Computed values

Compound; Symmetry; Functional; Result; experiment
TiMoCN; P-3m1, trigonal; PET-MAD-S 1.6 (machine-learned potential); "elastic constant C44 159.9 GPa; Poisson's ratio (Hill average) 0.223; longitudinal speed of sound in a polycrystal 8.350 km/s; transverse speed of sound in a polycrystal 4.987 km/s; elastic Debye temperature 756.6 K"; -
Hf2NiGa3; R-3m; PET-OMat-S (machine-learned potential); "elastic constant C44 79.81 GPa; Poisson's ratio (Hill average) 0.251; longitudinal speed of sound in a polycrystal 4.664 km/s; transverse speed of sound in a polycrystal 2.690 km/s; elastic Debye temperature 352.6 K"; -
NaBa2SbO; P4/mmm, tetragonal; MACE-MPA-0+D3(BJ) (machine-learned potential); "elastic constant C44 30.68 GPa; Poisson's ratio (Hill average) 0.231; longitudinal speed of sound in a polycrystal 3.901 km/s; transverse speed of sound in a polycrystal 2.308 km/s; elastic Debye temperature 249.9 K"; -
BaIr2As2; I4/mmm, tetragonal; PET-OMat-S (machine-learned potential); "elastic constant C44 25.82 GPa; Poisson's ratio (Hill average) 0.298; longitudinal speed of sound in a polycrystal 3.614 km/s; transverse speed of sound in a polycrystal 1.940 km/s; elastic Debye temperature 230.5 K"; Debye temperature = 202 K (polycrystal, calorimetric, T³ term of the heat capacity)
Rh2AgIn; P4/mmm, tetragonal; PET-OMat-S (machine-learned potential); "elastic constant C44 84.52 GPa; Poisson's ratio (Hill average) 0.363"; -
CsTl2InCl6; R3, rhombohedral; PET-OMat-S (machine-learned potential); "elastic constant C44 5.41 GPa; Poisson's ratio (Hill average) 0.377; longitudinal speed of sound in a polycrystal 2.202 km/s; transverse speed of sound in a polycrystal 0.978 km/s; elastic Debye temperature 98.69 K"; -
ordered Ga1.5Al0.5AsBi; P3m1, trigonal; PBEsol; "elastic constant C44 21.80 GPa; Poisson's ratio (Hill average) 0.292; longitudinal speed of sound in a polycrystal 3.724 km/s; transverse speed of sound in a polycrystal 2.018 km/s; elastic Debye temperature 223.6 K"; -
CuTlSe2; P-4m2, tetragonal; PBEsol; "elastic constant C44 26.56 GPa; Poisson's ratio (Hill average) 0.352; longitudinal speed of sound in a polycrystal 3.383 km/s; transverse speed of sound in a polycrystal 1.619 km/s; elastic Debye temperature 184.8 K"; -
Sn4Ge7Si; P3m1, trigonal; GFN1-xTB (tight binding); "elastic constant C44 14.72 GPa; Poisson's ratio (Hill average) 0.372; Vickers hardness (empirical estimate) 2.585 GPa; longitudinal speed of sound in a polycrystal 3.999 km/s; transverse speed of sound in a polycrystal 1.806 km/s; elastic Debye temperature 203.0 K"; -
Y3Sc3CuSi2; P-62m, hexagonal; PBEsol; "elastic constant C44 54.17 GPa; Poisson's ratio (Hill average) 0.305; longitudinal speed of sound in a polycrystal 5.265 km/s; transverse speed of sound in a polycrystal 2.788 km/s; elastic Debye temperature 332.4 K"; -
Ta2WIr; Fm-3m; HSE06; "elastic constant C44 135.0 GPa; Poisson's ratio (Hill average) 0.297; longitudinal speed of sound in a polycrystal 4.955 km/s; transverse speed of sound in a polycrystal 2.664 km/s; elastic Debye temperature 349.2 K"; -
SrGa3; R-3m, rhombohedral; PET-OMat-S (machine-learned potential); "elastic constant C44 21.91 GPa; Poisson's ratio (Hill average) 0.286; longitudinal speed of sound in a polycrystal 3.198 km/s; transverse speed of sound in a polycrystal 1.750 km/s; elastic Debye temperature 199.8 K"; -
Sr2RhAl; R3m, rhombohedral; PET-OMat-S (machine-learned potential); "elastic constant C44 6.19 GPa; Poisson's ratio (Hill average) 0.333; longitudinal speed of sound in a polycrystal 3.468 km/s; transverse speed of sound in a polycrystal 1.734 km/s; elastic Debye temperature 179.6 K"; -
NiAuAgIn2; P3m1, trigonal; MACE-MPA-0 (machine-learned potential); "elastic constant C44 24.10 GPa; Poisson's ratio (Hill average) 0.377; longitudinal speed of sound in a polycrystal 3.219 km/s; transverse speed of sound in a polycrystal 1.430 km/s; elastic Debye temperature 177.6 K"; -
Hf2TiSnC4; P3m1; MACE-MPA-0+D3(BJ) (machine-learned potential); "elastic constant C44 44.12 GPa; Poisson's ratio (Hill average) 0.373; longitudinal speed of sound in a polycrystal 4.772 km/s; transverse speed of sound in a polycrystal 2.146 km/s; elastic Debye temperature 293.9 K"; -
AgInTe2; I-42m; PBEsol; "elastic constant C44 0.81 GPa; highest zone-centre vibration of the computed cell 211.1 cm⁻¹; Poisson's ratio (Hill average) 0.354"; -
TaNiCuAl; F-43m, cubic; HSE06; "elastic constant C44 97.81 GPa; Poisson's ratio (Hill average) 0.345; longitudinal speed of sound in a polycrystal 5.210 km/s; transverse speed of sound in a polycrystal 2.535 km/s; elastic Debye temperature 356.2 K"; -
Cd4SSeTe2; P-42m; PET-MAD-S 1.6 (machine-learned potential); "elastic constant C44 17.84 GPa; Poisson's ratio (Hill average) 0.368; longitudinal speed of sound in a polycrystal 3.346 km/s; transverse speed of sound in a polycrystal 1.528 km/s; elastic Debye temperature 163.2 K"; -
Hg3ZnS3Se; P3m1; PBEsol; "elastic constant C44 14.84 GPa; Poisson's ratio (Hill average) 0.370; longitudinal speed of sound in a polycrystal 3.389 km/s; transverse speed of sound in a polycrystal 1.538 km/s; elastic Debye temperature 177.5 K"; -
LuGeTe3; P-31m, trigonal; SevenNet-0+D3(BJ) (machine-learned potential); "elastic constant C44 9.22 GPa; Poisson's ratio (Hill average) 0.333"; -
MgTiPd2; Fm-3m, cubic; HSE06; "elastic constant C44 60.89 GPa; Poisson's ratio (Hill average) 0.374; longitudinal speed of sound in a polycrystal 4.965 km/s; transverse speed of sound in a polycrystal 2.228 km/s; elastic Debye temperature 299.2 K"; -
Li2AgPO4; I-42m, tetragonal; PET-MAD-S 1.6 (machine-learned potential); "elastic constant C44 42.94 GPa; Poisson's ratio (Hill average) 0.307; longitudinal speed of sound in a polycrystal 5.334 km/s; transverse speed of sound in a polycrystal 2.816 km/s; elastic Debye temperature 423.5 K"; -
MgZnGa; I4mm, tetragonal; PBEsol; "elastic constant C44 16.01 GPa; Drude plasma energy (mean over directions) 9.639 eV; Drude plasma energy (in the basal plane) 10.04 eV; Drude plasma energy (along c) 8.794 eV; resistivity times mean free path, ρλ (mean over directions) 7.606 10⁻¹⁶ Ω m²; resistivity times mean free path, ρλ (in the basal plane) 7.037 10⁻¹⁶ Ω m²"; -
BaSrAuGe; R3m, rhombohedral; PET-MAD-S 1.6 (machine-learned potential); "elastic constant C44 2.55 GPa; Poisson's ratio (Hill average) 0.270"; -